Calculated properties

Formula, Space group, Case, measured, Theory, Remark, Calculated band-gap energy [eV]
F4 Mn1 Rb2, "I4/mmm, tetragonal", -, -, HSE12, not the ground state, 4.65
Ag1 S2 Y1, "P2/m, monoclinic", -, -, TASK, -, 2.80
Ge1 Se4 Sr2, "Ama2, orthorhombic", -2.25% biaxial strain in the (001) plane, unstrained Ge1 Se4 Sr2 (Ama2): band gap 2.0 eV (optical), r2SCANh, -, 2.61
Al1 As1 Ni1, "F-43m, cubic", -, -, LDA, -, 0.00
F1 I2 La1, "P63/mmc, hexagonal", -, -, HSE06+D3, -, 3.77
Ge2Sn5Si, Cmm2, +3% biaxial strain in the (001) plane, -, r²SCAN, -, 0.00
Zr2SiPTe2, P-4m2, -, -, SCAN, -, 0.00
ordered Ge0.1Sn0.9, "R3m, rhombohedral", -, -, PBEsol, -, 0.00